beta-V2Cu2O7
functional: OFR2
remark: not the ground state
calculated bandgap: 0.46 eV
expt.: band gap = 1.91 eV (optical absorption edge)

Pt3Nb (No. 139), neutral interstitial B, 36-atom supercell, Pt-rich conditions
functional: PBEsol
defect formation enthalpy ΔH_f: 1.15 eV

Ir3Ru(110) surface (No. 123), 3.8 Å thick
functional: HISS
remark: doubtful: it includes the strain energy of another functional's geometry
specific surface energy: 3.65 J m-2

Fe2CoPt3Ni2 (Pmmm), Mn substituting for Fe, 1 in 8
functional: SOGGA
average DOS within approximately ±0.4 eV of the Fermi level: 0.818 states/eV per atom
DOS spin polarization near E_F: -30.66 %
total spin moment per cell: 41.98 μ_B
highest spin moment of any atom: 3.480 μ_B

PdCo3Fe4(100) surface (No. 139), 5.8 Å thick
functional: HISS
magnetic moment: 2.33 μ_B/atom

LiNaTe (No. 189), substitutional Bi on the Te site (next to 6 Li and 3 Na), 5.56% Bi-doped
functional: r²SCAN
total spin moment per cell: 1 μ_B
highest spin moment of any atom: 0.335 μ_B

Cr6Rh5Pt (Immm), (001) surface, 16.7 Å film
functional: r²SCAN
remark: doubtful
work function Φ: 4.65 eV

Nb5Ta2 (No. 12)
functional: r2SCAN+SOC
average DOS within approximately ±0.4 eV of the Fermi level: 1.302 states/eV per atom

IrTiP(10-10) surface (No. 189), 5.4 Å thick
functional: PBEsol
specific surface energy: 2.50 J m-2

ZnRuBaP(100) surface (No. 129), 4.0 Å thick
functional: r²SCAN
specific surface energy: 1.03 J m-2

Al5NiLa3 (No. 157), neutral Ni antisite on the Al site (9-fold site), supercell size: 27 atoms
functional: HSE12s+SOC
average DOS within approximately ±0.4 eV of the Fermi level: 0.464 states/eV per atom

AgAu2Sr5 (No. 69)
functional: PBEsol
average DOS within approximately ±0.4 eV of the Fermi level: 0.641 states/eV per atom

Au2Ag4Pd3Mn2 (No. 12)
functional: WC
remark: doubtful: it includes the strain energy of another functional's geometry
mixing energy relative to Mn2Pd3Au6 and Mn2Pd3Ag6 in the C2/m structure: -19.54 meV per atom

Nb2ScB4(010) surface (No. 71), 8.4 Å thick
functional: HSE06
remark: doubtful: it includes the strain energy of another functional's geometry
specific surface energy: 4.08 J m-2

Li2AgAsTe4 (No. 121)
functional: PET-OMat-S (machine-learned potential)
ΔH_f: -0.32 eV atom⁻¹

CrZnLa2O6 (No. 148), neutral La vacancy defect, supercell size: 40 atoms
functional: r2SCAN+rVV10
total spin moment per cell: 5 μ_B
highest spin moment of any atom: 1.566 μ_B

V2Sr3AsO7 (No. 8), two solute atoms far from each other
functional: r2SCAN+D3(BJ)-ATM
total spin moment per cell: 2 μ_B
highest spin moment of any atom: 0.391 μ_B

Rh2LaB2N(100) surface (No. 139), 3.9 Å thick
functional: r²SCAN
electron affinity (EA): 3.87 eV

BiIn2Te (No. 166), neutral Bi antisite on the In site, supercell size: 28 atoms
functional: r²SCAN
average outward displacement of the defect's nearest neighbors: 0.086 Å
maximum displacement of a host atom from its unrelaxed position: 0.132 Å

Ga2InZr2 (No. 127), substitutional Ge on the Ga site, 1-in-12 replacement
functional: HSE06
remark: doubtful: it includes the strain energy of another functional's geometry
energy of substitution: 0.09 eV

Hf2Ba3O7 (No. 139), substitutional Y on the Ba site (9-fold site), 1-in-6 replacement
functional: SOGGA11
remark: doubtful: it includes the strain energy of another functional's geometry
energy of substitution: 0.82 eV

Pd3La3Ge (No. 44)
functional: r2SCAN+SOC
average DOS within approximately ±0.2 eV of the Fermi level: 0.547 states/eV per atom

NiTa8 (No. 139)
functional: r2SCAN+rVV10
average DOS within approximately ±0.2 eV of the Fermi level: 0.796 states/eV per atom

ZrHf3N2 (No. 164), substitutional F on the N site (next to 6 Hf), 1-in-12 replacement
functional: WC
remark: doubtful: it includes the strain energy of another functional's geometry
energy of substitution: 0.88 eV

Al4Ir7RuTi4 (No. 12), near configuration
functional: HSE06
average DOS within approximately ±0.4 eV of the Fermi level: 0.220 states/eV per atom

SnGe5Si8 (R3m), neutral Ge interstitial, 42-atom cell, from the pure elements
functional: HSE06
remark: doubtful: it includes the strain energy of another functional's geometry
defect formation enthalpy ΔH_f: 3.30 eV

SnPb4S5(010) surface (No. 12), 8.3 Å thick
functional: LDA
electron affinity (EA): 3.69 eV

LiNaK2Te2 (No. 115), neutral Na antisite on the Li site, 48-atom supercell, elemental reference states
functional: HSE06
remark: doubtful: it includes the strain energy of another functional's geometry
defect formation enthalpy ΔH_f: 0.14 eV

Ga2In6As5Sb3 (No. 6), substitutional Te on the Sb site (next to 1 Ga and 3 In), 1-in-6 replacement
functional: AM05
remark: doubtful: it includes the strain energy of another functional's geometry
energy of substitution: -0.16 eV

ZnSb2 (P21/c), (001) surface, 12.9 Å film
functional: LDA
electron affinity (EA): 4.36 eV

Zr8NO2 (P-3m1), (10-10) surface, 17.5 Å film
functional: LDA
calculated bandgap: 0.00 eV

Nb3WMo4 (P4/mmm), neutral Nb vacancy (site 1 of 2), 32-atom cell, from the pure elements
functional: PET-OMat-S (machine-learned potential)
defect formation enthalpy ΔH_f: 4.42 eV